trigonal Sn₂Pb₂SSe₃ (P3m1, no. 156) was studied in HSE, where its calculated bandgap equals 1.3 eV.
Within r²SCAN, tetragonal Mg₃Lu₄Ga (P4/mmm, no. 123) is found to have a ΔHf of -0.2 eV/atom.
Within HSE06+D3(BJ), triclinic C₈H₆N₂O₂Se₄ (P1̄, no. 2) is found to have a calculated smallest valence-to-conduction band gap at the same k-point of 1.335 eV and a direction-averaged hole mass mh (harmonic mean) of 0.522 m₀.
Within r²SCAN, rhombohedral In₇Te₁₀ (R32, no. 155) is found to have an average electron effective mass of 0.19 m₀.
rhombohedral HgTl₄P₄Te (R3m, no. 160) was studied in MACE-MPA-0 (machine-learned potential), where its elastic tensor component C44 equals 4.31 GPa, its ν (Hill average) equals 0.420, its speed of sound (longitudinal, polycrystalline) equals 2.878 km/s, its shear sound speed (polycrystalline) equals 1.066 km/s and its Debye characteristic temperature from elastic data equals 116.7 K.
rhombohedral Li₆UO₆ (R3̄m, no. 166) (+1% biaxial strain parallel to (0001)) was studied in GGA-PBEsol (remark: doubtful), where its direction-averaged hole mass mh (harmonic mean) equals 2.499 m₀.
Within rev-vdW-DF2, rhombohedral GeTiSe₃ (R3̄, no. 148) (under 4.5 GPa) is found to have a total magnetic moment per atom of 0.0 Bohr magnetons per atom.
sphalerite (ZnS) was studied in HSE, where its ΔHf equals -1.0 eV/atom. Experimentally, it has a formation enthalpy of -205.98 kJ/mol (sphalerite, 298.15 K).
trigonal Eu₂H₃Cl (P3̄m1, no. 164) was studied in HSE, where its total magnetic moment per atom equals 2.3 Bohr magnetons per atom.
D019 V₃Sn (P6₃/mmc, no. 194) was studied in r²SCAN, where its volume equals 15 A^3/atom. In the lab, it shows a volume of 15.99 Å³/atom (diffraction).
Within r²SCAN, hexagonal Ba₂CuAgSb₂ (P6̄m2, no. 187) (-1% uniaxial strain parallel to [112̄0]) (remark: doubtful: the gap is so narrow that the bands may be crossed or inverted) is found to have a calculated smallest valence-to-conduction band gap at the same k-point of 0.593 eV.
InAlB2P4 (P3m1) (-4.5% biaxial strain in the (0001) plane) was studied in r²SCAN, where its relative change in the (0001) interplanar spacing equals 1.736 %.